compound; symmetry; system; method; remark; result; lab value
TaNbRu₂; I4/mmm, No. 139; -; PET-MAD-S 1.6 (machine-learned potential); doubtful: it relaxed to a cell whose proportions differ from the given one's by over 8%; formation energy from the elements -0.31 eV atom⁻¹; -
Na₂CaOF₂; P4/mmm, No. 123; +0.5% equibiaxial strain in (001); HSE06@PBE; -; calculated minimum vertical band gap 3.776 eV; -
W₃Cu; P2/m, No. 10; -; SCAN; -; electronic DOS in a window of about ±0.2 eV centered on the Fermi energy 0.647 states/eV per atom; -
antimony oxysulfide; -; 2D sheet, in-plane uniaxial ε = +4.8%, ⊥ shortest lattice translation, other dimensions kept constant; DFT-HSE06; -; calculated band gap 2.78 eV; -
KAgSnF6; F-43m; -; DFT-PBEsol; -; "orientationally averaged electronic relative permittivity εr,∞ 2.366; n∞ (orientational average) 1.538; linear birefringence (e-ray index minus o-ray index) 0.000"; -
LuLaPCl; R3m; -; DFT-PBE; doubtful: it includes the strain energy of another functional's geometry; formation energy from the elements -1.57 eV atom⁻¹; -
Pb₂SnTiO₆; P4mm, No. 99; -4.5% equibiaxial strain in (001); DFT-PBE; -; εzz (z normal to the (001) plane) 17.13 %; -
Co₄GeSi₃; R3, No. 146; -; DFT (LDA); -; "unit-cell parameter a 6.216 angstrom; c-axis length 7.660 angstrom; ρ 7.631 g/cm3; nearest-neighbor distance averaged over all atoms 2.298 angstrom"; -
ScB₂P₃; Cmcm, No. 63; -; rev-vdW-DF2; -; volume 14.1 A^3/atom; -
Ti₂VMn₂Zn₃; Amm2, No. 38; +3% equibiaxial strain in (001); DFT-PBEsol; doubtful; magnetization M 0.43 μB per atom; -
lithium chloride; P6₃mc, No. 186; -1.6% equibiaxial strain in (0001); GW (G0W0 from LDA); -; calculated minimum vertical band gap 8.974 eV; unstrained LiCl (rock salt, Fm-3m): band gap = 9.4 eV (mostly low-temperature values)
Hf3Sn3N8; R-3m; +2% biaxial strain in the (11-20) plane, other dimensions held; DFT-PBEsol; -; calculated band gap 0.00 eV; -
Al₂TaNbO₈; Cm, No. 8; -; DFT-PBEsol; -; "hole effective mass (harmonic mean over directions) 2.779 m_0; isotropic shear modulus μ (Hill approximation) 79.93 GPa; isotropic Young's modulus in the Voigt–Reuss–Hill (VRH) scheme 210.2 GPa; VRH Poisson's ratio 0.315; polycrystalline longitudinal sound velocity 7.431 km/s"; -
MnCd; Pm3̄m, No. 221; -; DFT-PBE; -; formation energy from the elements 0.28 eV atom⁻¹; -
lanthanum lutetium oxide; P3m1, No. 156; under uniaxial strain of -1.6% in the [0001] direction; DFT-PBE; without LO-TO splitting; highest Γ-point phonon frequency 518 cm-1; -
lanthanum scandium oxide; P3m1, No. 156; -; mBJ; -; hole effective mass (harmonic mean over directions) 2.362 m_0; -
VWO₅; I4mm, No. 107; -; PET-OMAD-S (machine-learned potential); without LO-TO splitting; highest Γ-point phonon frequency 965 cm-1; -
Ba₃SrTa₂O₉; P3̄m1, No. 164; -2% equibiaxial strain in (112̄0); DFT-PBEsol; -; electron effective mass m* 0.65 m_0; -
MoW₃; Fm3̄m, No. 225; -; DFT (LDA); -; "ρ 17.61 g/cm3; nearest-neighbor distance averaged over all atoms 2.707 angstrom; unit-cell parameter a 6.251 angstrom; average nearest-neighbor distance at the 8-coordinate Mo site 2.707 angstrom"; -
GaAl₃N₄; P3m1, No. 156; (0001)-plane biaxial strain: +3%, cell clamped out of plane; GW (G0W0 from PBE); -; calculated minimum vertical band gap 4.334 eV; Al0.75Ga0.25N (alloy, wurtzite, P63mc): band gap = 5.25 eV (film, 300 K, deep-UV photoluminescence)
Pb₃ZrNb₂O₉; P4mm, No. 99; under uniaxial strain of -0.8% in the [001] direction; MACE-MPA-0 (machine-learned potential); -; "strain energy 0.383 meV per atom; σ_uniaxial (tensile > 0) -1.100 GPa"; -
Lu₂CdS₄; Fd3̄m, No. 227; -1.6% equibiaxial strain in (001); DFT-PBE; -; volume 24.2 A^3/atom; unstrained Lu2CdS4 (Fd-3m): volume = 23.41 Å³/atom (diffraction)
Eu6Pd6Si17; I-42m; -; PBE+U; -; magnetization M 0.48 μB per atom; -
TiCrMn; Amm2, No. 38; -; DFT-PBE; -; "unit-cell parameter a 7.812 angstrom; unit-cell edge length b 4.810 angstrom; c-axis length 8.330 angstrom"; -
Ni₂GeSi; Pmn2₁, No. 31; -2% equibiaxial strain in (010); DFT-PBE; -; "longest Ge–neighbour distance in the first coordination sphere 2.779 angstrom; εzz (z normal to the (010) plane) 2.341 %"; -
B₂CS; R3m, No. 160; -; DFT-PBEsol; -; "hole effective mass (harmonic mean over directions) 0.407 m_0; isotropic shear modulus μ (Hill approximation) 145.5 GPa; isotropic Young's modulus in the Voigt–Reuss–Hill (VRH) scheme 329.3 GPa; single-crystal elastic constant C11 530.1 GPa; single-crystal elastic constant C12 65.42 GPa"; -
diantimony trioxide; P3̄m1, No. 164; -; HSE06@PBE; -; calculated band gap 1.24 eV; Sb2O3 (phase not stated): band gap = 4.2 eV
Ba2FeNbO6; P4/mmm; +1.2% uniaxial strain along [001]; DFT-r2SCAN; not the ground state; "unit-cell parameter a 4.022 angstrom; c-axis length 8.367 angstrom; ρ 6.371 g/cm3; nearest-neighbor distance averaged over all atoms 2.152 angstrom; minimum distance from Nb to its nearest neighbors 1.968 angstrom; longest Nb–neighbour distance in the first coordination sphere 2.011 angstrom"; -
TiAgAl₂; P3m1, No. 156; using the TiNiAl₂ cell parameters; PW91; -; electronic DOS in a window of about ±0.2 eV centered on the Fermi energy 0.866 states/eV per atom; -
HfZr₂TiO₈; I4̄2m, No. 121; under uniaxial strain of -1.6% in the [001] direction; PET-MAD-S 1.6 (machine-learned potential); -; volume 10.9 A^3/atom; -
SrMn₂P₂; P3̄m1, No. 164; -; DFT-r2SCAN; -; magnetization M 1.02 μB per atom; -
pyrochlore ytterbium dititanate; -; (001)-plane biaxial strain: +4.5%, cell clamped out of plane; HSEsol; 4f levels left out; calculated band gap 3.80 eV; -